Calculated properties

SnWO5 (Pm) / DFT (PBE) / mean atomic volume: 14.0 A^3/atom
luzonite Ga$_3$AlAs$_4$ (P$\bar{4}$3m) / r2SCAN meta-GGA / mean atomic volume: 22.9 A^3/atom
cubic AgAl$_5$Te$_8$ (silver aluminum telluride) (F$\bar{4}$3m) / MS2 / mean atomic volume: 27.6 A^3/atom
Ti3PtSi4 (Pm), -1.5% uniaxial strain along [001] / r2SCAN meta-GGA / mean atomic volume: 14.7 A^3/atom
trigonal InGaAlAs$_3$ (indium gallium aluminum arsenide) (P3m1), under uniaxial strain of -0.75% in the [11$\bar{2}$0] direction / DFT (PBE) / mean atomic volume: 25.5 A^3/atom
open-framework Si (Si24) (Cmcm) / DFT (PBE) / mean atomic volume: 22.0 A^3/atom [measured: Si (Fd-3m): volume = 20.02 Å³/atom (300 K, diffraction)]
cubic BaFeO$_3$ / DFT (PBEsol) / mean atomic volume: 11.8 A^3/atom [measured: BaFeO3 (R3m): volume = 13.08 Å³/atom (293 K, diffraction)]
monoclinic Bi$_2$TaNbO$_8$ (bismuth tantalum niobium oxide) (Pm), under uniaxial strain of -3% in the [100] direction / PET-OMAD-S (machine-learned potential) / mean atomic volume: 13.6 A^3/atom
trigonal NbMoN$_2$ (niobium molybdenum nitride) (P$\bar{3}$m1), P$\bar{3}$m1 configuration, 62% heteroatomic pairs / DFT (PBEsol) / mean atomic volume: 10.3 A^3/atom
cubic KRbMn$_2$F$_6$ (potassium rubidium manganese fluoride) (Fm$\bar{3}$m), (001) in-plane biaxial strain of +2.25% / CHGNet 0.3.0+D3(BJ) (machine-learned potential) / mean atomic volume: 15.9 A^3/atom
orthorhombic W-Co-Al compound W$_4$CoAl$_7$ (Imm2) / EAM (force field) (remark: doubtful: it relaxed to a cell whose proportions differ from the given one's by over 8%) / mean atomic volume: 16.6 A^3/atom
orthorhombic TaTiO$_4$ (tantalum titanium oxide) (Cmmm) / DFT (PBEsol) / mean atomic volume: 11.1 A^3/atom
orthorhombic Hf$_3$ZrO$_8$ (hafnium zirconium oxide) (Cmmm), at 10 GPa / r2SCAN meta-GGA / mean atomic volume: 10.4 A^3/atom
NbWS4 (Cm), +1% biaxial strain in the (100) plane / PBE+D3(BJ) / mean atomic volume: 18.1 A^3/atom
triclinic Be$_4$I$_5$Br$_3$ (P1), at 1.5 GPa / PET-MAD-S 1.6+D3(BJ) (machine-learned potential) / mean atomic volume: 28.4 A^3/atom
orthorhombic HfWO$_5$ (hafnium tungsten oxide) (Pmn2$_1$) / TPSS / mean atomic volume: 14.5 A^3/atom
tetragonal NbAs (niobium arsenide) (I4$_1$md) / DFT-LDA / mean atomic volume: 17.1 A^3/atom [measured: volume = 17.39 Å³/atom (diffraction)]
L11 PtAg (R$\bar{3}$m) / DFT (PBEsol) / mean atomic volume: 15.6 A^3/atom
trigonal Ti$_4$S$_2$Se$_3$Te$_3$ (P3m1) / rVV10 / mean atomic volume: 24.0 A^3/atom
trigonal TiGeSi$_2$O$_8$ (P3m1) / DFT (PBEsol) / mean atomic volume: 19.5 A^3/atom
double perovskite Ba$_2$ScNbO$_6$ (Fm$\bar{3}$m) / SevenNet-0 (machine-learned potential) / mean atomic volume: 14.5 A^3/atom
orthorhombic Ti$_3$NbSi$_4$ (titanium niobium silicide) (Pmmm) / DFT (PBE) / mean atomic volume: 15.1 A^3/atom
tetragonal Sr$_2$NbSnO$_6$ (strontium niobium tin oxide) (I4/m) / SevenNet-0 (machine-learned potential) / mean atomic volume: 13.8 A^3/atom
rhombohedral Zn$_2$NF (R3m) / DFT (PBEsol) / mean atomic volume: 13.3 A^3/atom
In4SbP3 (P-43m), +4.5% biaxial strain in the (001) plane / r2SCAN meta-GGA / mean atomic volume: 29.0 A^3/atom
monoclinic Fe$_3$CoB$_4$ (iron cobalt boride) (Pc) / PET-OMat-S (machine-learned potential) / mean atomic volume: 7.9 A^3/atom
rhombohedral Cu-Zn compound CuZn (R$\bar{3}$m) / DFT (PBE) / mean atomic volume: 13.0 A^3/atom [measured: CuZn (Pm-3m): volume = 12.77 Å³/atom (diffraction)]
monoclinic YSc$_2$In$_2$N$_5$ (yttrium scandium indium nitride) (Cm), (001) in-plane biaxial strain of -1% / SevenNet-0 (machine-learned potential) / mean atomic volume: 12.7 A^3/atom
monoclinic PbSi$_3$C$_2$Ge$_2$ (Cm) / PET-OMAD-S (machine-learned potential) / mean atomic volume: 16.5 A^3/atom
hexagonal ZnTe (zinc telluride) (P6$_4$22) / DFT-LDA / mean atomic volume: 24.1 A^3/atom [measured: ZnTe (F-43m): volume = 28.22 Å³/atom (diffraction)]
orthorhombic Fe-Co-Ga compound FeCo$_2$Ga (Cmmm), (001) in-plane biaxial strain of +1% / SevenNet-0 (machine-learned potential) / mean atomic volume: 11.8 A^3/atom [measured: unstrained FeCo2Ga (Fm-3m): volume = 11.80 Å³/atom (diffraction)]
orthorhombic Ti-Ta-Re compound TiTaRe$_2$ (Pmmm) / PET-OMAD-S (machine-learned potential) / mean atomic volume: 15.3 A^3/atom